Compound	Symmetry	Case	Method	Remark	Result	experiment
ordered W$_{0.5}$Mo$_{0.5}$SeTe	P3m1	-	PBE+rVV10L	-	E$_{form}$ -0.36 eV per atom	-
AuZn3	Pm-3m	-	PBE	-	volume 15.5 A^3/atom	AuZn3 (Pm-3n): volume 15.43 Å³/atom (diffraction)
Mg2ZnHgSTe3	Pmm2	-0.5% biaxial strain in the (001) plane	MACE-MPA-0 (machine-learned potential)	-	volume 31.1 A^3/atom	-
ordered PbZr$_{0.5}$Ti$_{0.5}$O$_{3}$	P4mm	-	r2SCAN	-	calculated electronic band gap 2.79 eV	-
CrTiZrN$_{3}$	Imm2	+2% biaxial strain in the (001) plane	PBE	-	DOS near E$_{F}$ (about ±0.2 eV) 0.360 states/eV per atom; spin polarisation near the Fermi level -21.01 %; largest local spin magnetic moment μ$_{spin}$ 2.196 μB; strain-induced change in total energy 11.35 meV/atom; average of the two in-plane principal stresses (tension taken as positive) 8.722 GPa	-
Ta$_{2}$NbAsO$_{10}$	Amm2	-	PBE	-	volume 16.4 A^3/atom	-
yavapaiite-type BaGeP$_{2}$O$_{8}$	-	-	HSE06@PBE	-	calculated electronic band gap 6.38 eV	-
ScAlPAs	Pmm2	-	revPBE	-	volume 25.2 A^3/atom	-
CuAu-I-type GaAs$_{0.5}$Sb$_{0.5}$	-	+0.5% uniaxial strain along [001]	PBEsol	-	strain-induced change in total energy 0.135 meV/atom; uniaxial stress (tension positive) 0.338 GPa	-
PdZn	Pm-3m	on the lattice of AuZn	PBEsol	-	DOS near E$_{F}$ (about ±0.2 eV) 0.452 states/eV per atom; mean Fermi velocity ⟨v$_{F}$⟩ 6.407 10⁵ m/s; elastic stiffness coefficient c$_{11}$ 85.53 GPa; elastic stiffness coefficient c$_{12}$ 96.34 GPa; elastic stiffness coefficient c$_{44}$ 55.60 GPa	-
Pt$_{2}$NiCuAl$_{5}$	P3m1	at 4.5 GPa	MS2	-	volume 15.6 A^3/atom	-
CaHgP	P-62m	-	PBE	-	DOS near E$_{F}$ (about ±0.2 eV) 0.394 states/eV per atom	-
HfTi$_{2}$V$_{2}$N$_{5}$	R3m	-	PBE	-	density 7.649 g cm⁻³; average distance from each atom to its closest neighbor 2.120 Å; lattice parameter along the a axis 3.023 Å; cell length c 36.71 Å; V-site bond length averaged over the 6 nearest neighbours 2.096 Å	-
RuNbN	P3m1	-	MACE-MPA-0 (machine-learned potential)	doubtful: it relaxed to a cell whose proportions differ from the given one's by over 8%	volume 12.3 A^3/atom	-
SnSe	P4/nmm	-	r2SCAN+rVV10	without LO-TO splitting	top zone-centre optical mode 142 cm-1	-
ZrTi$_{2}$VSi$_{4}$	Pmmm	at 6 GPa	r2SCAN	-	calculated electronic band gap 0.00 eV	-
hcp Pd	P63/mmc	-2% biaxial strain in the (10-10) plane	EAM (force field)	-	volume 14.6 A^3/atom	unstrained Pd (Fm-3m): volume 14.71 Å³/atom (diffraction)
PbCaZrRuO$_{6}$	F-43m	-	r2SCAN	doubtful: it includes the strain energy of another functional's geometry	E$_{form}$ -2.35 eV per atom	-
PtTe	Fm-3m	-	optB86b-vdW	doubtful: it includes the strain energy of another functional's geometry	E$_{form}$ -0.16 eV per atom	-
TaSiC$_{2}$	P6$_{3}$mc	-	r2SCAN	-	lowest zone-center optical phonon frequency (negative if imaginary) 71.03 cm-1	-
rock-salt ZrC	Fm-3m	-	PBE	-	electronic DOS g(E$_{F}$) 0.152 states/eV per atom; mean Fermi velocity ⟨v$_{F}$⟩ 5.443 10⁵ m/s	-
Mg$_{3}$Na$_{2}$P$_{2}$S	P4/mmm	-	WC	-	DOS near E$_{F}$ (about ±0.2 eV) 0.192 states/eV per atom	-
Se$_{5}$S	P1	-2% uniaxial strain along [001]	LDA	-	electron effective mass 0.10 mₑ	-
MgNiFe4O8	R3m	-	rigid-ion Morse (force field)	-	volume 10.1 A^3/atom	-
SnZn$_{4}$S$_{3}$Se$_{2}$	R3m	-	PBE	-	volume 24.4 A^3/atom	-
ordered ZnSe$_{0.5}$Te$_{0.5}$	P3m1	-	PBEsol	-	harmonic average of the effective mass of holes over crystal directions 0.241 mₑ; VRH shear modulus G 22.83 GPa; Hill-averaged Young's modulus 61.10 GPa; elastic stiffness coefficient c$_{11}$ 95.24 GPa; elastic stiffness coefficient c$_{12}$ 50.14 GPa	-
CuO	-	2D form, on the lattice of SnO	PBE	-	DOS near E$_{F}$ (about ±0.2 eV) 0.471 states/eV per atom	-
high quartz (SiO$_{2}$)	-	-2% biaxial strain in the (10-10) plane	r2SCAN	-	average of the two in-plane principal stresses (tension taken as positive) -4.500 GPa	-
NiAgAl$_{6}$	P-6m2	-	PW91	-	DOS near E$_{F}$ (about ±0.2 eV) 0.507 states/eV per atom	-
Co$_{3}$Cu$_{3}$Cd$_{2}$N$_{2}$	P-4m2	+2.4% biaxial strain in the (001) plane	PBEsol	-	DOS near E$_{F}$ (about ±0.2 eV) 0.412 states/eV per atom; spin polarisation near the Fermi level -11.20 %; largest local spin magnetic moment μ$_{spin}$ 0.910 μB; strain-induced change in total energy 11.74 meV/atom; average of the two in-plane principal stresses (tension taken as positive) 6.701 GPa	-
ordered AlAs$_{0.75}$Sb$_{0.25}$	Cm	+1.5% biaxial strain in the (010) plane	PBEsol	-	calculated electronic band gap 0.81 eV	-
AlB$_{3}$As$_{4}$	P-43m	-	TPSS	-	volume 16.2 A^3/atom	-